Simulation summary

With DFT-r2SCAN, we obtain for LiAuP2 [C2/m] a b of 3.253 Å, a unit-cell parameter c of 5.648 Å, a mass density of 5.787 g/cm³, an average nearest-neighbor distance ⟨d_NN⟩ of 2.357 Å and a β (conventional cell) of 115.7 degrees. Calculations on TeSeO4 [Pmc21] with r²SCAN+D3(BJ) (remark: doubtful) yield a b of 4.294 Å and a unit-cell parameter c of 7.888 Å. With DFT-r2SCAN, we obtain for KVOBr3Cl [No. 1] a b of 6.736 Å, a unit-cell parameter c of 7.282 Å, a mass density of 3.356 g/cm³, an average nearest-neighbor distance ⟨d_NN⟩ of 2.279 Å, a minimum distance from Br to its nearest neighbors of 2.427 Å and a longest center-to-vertex distance in the Br coordination polyhedron of 2.459 Å. Calculations on C4N6 [No. 64] with r²SCAN+D3(BJ) yield a b of 8.776 Å, a unit-cell parameter c of 9.505 Å, a mass density of 1.613 g/cm³, an average nearest-neighbor distance ⟨d_NN⟩ of 1.251 Å, a minimum distance from C to its nearest neighbors of 1.151 Å and a longest center-to-vertex distance in the C coordination polyhedron of 1.428 Å. Measurements on it find a = 6.675, b = 9.034, c = 9.428 Å (150 K, diffraction, on the paper's own axes). Calculations on BaYZn4 [C2/m] with DFT-r2SCAN (remark: doubtful: two programs disagree under PBEsol) yield a b of 8.194 Å and a unit-cell parameter c of 4.075 Å. Calculations on InAu2AsS4 [No. 1] (pressure: 2 GPa) with DFT-PBEsol (remark: doubtful) yield a b of 6.017 Å and a volumetric change of -12.65 %. Calculations on In2B3As3Sb2 [No. 44] (pressure: 16 GPa) with DFT-PBEsol yield a b of 3.635 Å and a mass density of 6.910 g/cm³. With DFT-r2SCAN, we obtain for TeO2 [No. 5] a b of 4.660 Å, a unit-cell parameter c of 5.362 Å, a mass density of 5.550 g/cm³, an average nearest-neighbor distance ⟨d_NN⟩ of 1.885 Å, a β (conventional cell) of 95.52 degrees and a longest center-to-vertex distance in the Te coordination polyhedron of 1.974 Å. Experimentally, TeO2 (tetragonal 422, P41212) has a density of 5990 kg/m³. With DFT-r2SCAN, we obtain for LiGe2H3O5 [No. 1] (remark: doubtful: two programs disagree under PBEsol) a b of 6.281 Å. With DFT-r2SCAN, we obtain for La5Si [Cmmm] (remark: doubtful: two programs disagree under PBEsol) a b of 16.07 Å. With r²SCAN+rVV10, we obtain for PtGaF6 [C2/m] (remark: doubtful: two programs disagree under rVV10) a b of 8.180 Å. With DFT-r2SCAN, we obtain for Sr2HgO2Cl2 [No. 12] (-0.5% (001) biaxial strain) a b of 3.954 Å, a unit-cell parameter c of 7.715 Å, a mass density of 5.166 g/cm³ and an average nearest-neighbor distance ⟨d_NN⟩ of 2.436 Å. Calculations on Sn3S2Se [Cmcm] with DFT-r2SCAN (remark: doubtful) yield a b of 18.02 Å. With HSE06+D3, we obtain for C2F4 [P21/c] (remark: doubtful: two programs disagree under rVV10) a b of 6.196 Å. Calculations on CaAuF5 [No. 2] (-0.5% (001) biaxial strain) with DFT-r2SCAN (remark: doubtful: two programs disagree under PBEsol) yield a b of 5.058 Å. With r²SCAN+D3(BJ), we obtain for N [No. 71] a b of 4.638 Å, a mass density of 1.195 g/cm³, an average nearest-neighbor distance ⟨d_NN⟩ of 1.107 Å, a minimum distance from N to its nearest neighbors of 1.107 Å and a longest center-to-vertex distance in the N coordination polyhedron of 1.107 Å. When N2 (solid, Pa-3) is measured, the density is 1.026 g/cm³ (solid at low temperature). Calculations on Ag2Sb2O7 [No. 12] with DFT-r2SCAN (remark: doubtful: two programs disagree under PBEsol) yield a b of 8.748 Å. With DFT-r2SCAN, we obtain for Ti2SnO6 [No. 46] (remark: doubtful: two programs disagree under PBEsol) a b of 5.311 Å. Calculations on Ba2PtAu [No. 38] (pressure: 1.5 GPa) with DFT-r2SCAN (remark: doubtful: two programs disagree under PBEsol) yield a b of 4.382 Å and a longest center-to-vertex distance in the Pt coordination polyhedron of 3.369 Å. Calculations on epsilon-Bi2O3 [No. 56] (-1.5% (100) biaxial strain) with DFT-r2SCAN yield a b of 12.50 Å, a unit-cell parameter c of 5.519 Å, a mass density of 8.610 g/cm³, an average nearest-neighbor distance ⟨d_NN⟩ of 2.110 Å, a minimum distance from Bi to its nearest neighbors of 2.093 Å and a longest center-to-vertex distance in the Bi coordination polyhedron of 2.521 Å. As measured, Bi2O3 (Pccn) has a = 4.955, b = 12.73, c = 5.585 Å (293 K, diffraction, on the paper's own axes). As measured, unstrained Bi2O3 (bismite, P21/c) has a density of 9200 kg/m³, or 9.2 g/cm³ (298 K). Calculations on GaCl [No. 63] (+0.8% strain applied along the [001] axis) with rVV10 (remark: doubtful) yield a b of 11.24 Å. With DFT-HSE06, we obtain for Ba2MgO3 [No. 71] (remark: doubtful: two programs disagree under PBEsol) a b of 5.216 Å and a mean bond length between the Mg site and its 6 nearest neighbours of 2.371 Å. Calculations on Sb2Te5 [No. 12] with rVV10 yield a b of 4.266 Å, a unit-cell parameter c of 9.085 Å, a mass density of 5.656 g/cm³, an average nearest-neighbor distance ⟨d_NN⟩ of 2.979 Å, a β (conventional cell) of 118.1 degrees and a mean Sb–neighbor distance (3 nearest neighbors) of 2.955 Å. Calculations on beta-HfMo2O8 [No. 15] (+1% (001) biaxial strain) with DFT-r2SCAN (remark: doubtful: two programs disagree under PBEsol) yield a b of 7.960 Å. Measurements on HfMo2O8 (C2/c) find a = 11.414, b = 7.91, c = 7.439 Å (powder X-ray diffraction, on the paper's own axes). With r²SCAN+rVV10, we obtain for Sn2OF2 [No. 12] (remark: doubtful) a b of 7.874 Å. Experimentally, it has a = 9.296, b = 8.076, c = 5.074 Å (diffraction structure determination, on the paper's own axes). Calculations on Ag3HfF7 [Cm] with DFT-r2SCAN (remark: doubtful: two programs disagree under PBEsol) yield a b of 7.586 Å. Calculations on PH2F3 [No. 63] (pressure: 2 GPa) with HSE06+D3 (remark: doubtful: two programs disagree under rVV10) yield a b of 7.554 Å and a volumetric change of -11.01 %. With r²SCAN+rVV10, we obtain for W2OF8 [No. 12] (+1.2% (001) biaxial strain) a b of 8.793 Å, a unit-cell parameter c of 6.505 Å, a mass density of 5.230 g/cm³, an average nearest-neighbor distance ⟨d_NN⟩ of 1.881 Å, a minimum distance from F to its nearest neighbors of 1.833 Å and a longest center-to-vertex distance in the F coordination polyhedron of 2.087 Å. With DFT-PBEsol, we obtain for Au2Al2SSe3 [C2] (remark: doubtful) a b of 5.971 Å, a unit-cell parameter c of 5.891 Å and a β (conventional cell) of 119.3 degrees. With r²SCAN+rVV10, we obtain for RbVOBr3Cl [No. 1] a b of 6.439 Å, a mass density of 3.826 g/cm³ and an average nearest-neighbor distance ⟨d_NN⟩ of 2.287 Å. With r²SCAN+D3(BJ), we obtain for O [No. 12] (remark: doubtful) a b of 5.967 Å, a unit-cell parameter c of 4.159 Å and an average nearest-neighbor distance ⟨d_NN⟩ of 1.204 Å. With DFT-r2SCAN, we obtain for GeTiO4 [No. 9] (-2% (100) biaxial strain) (remark: doubtful) a b of 9.292 Å and a unit-cell parameter c of 8.956 Å.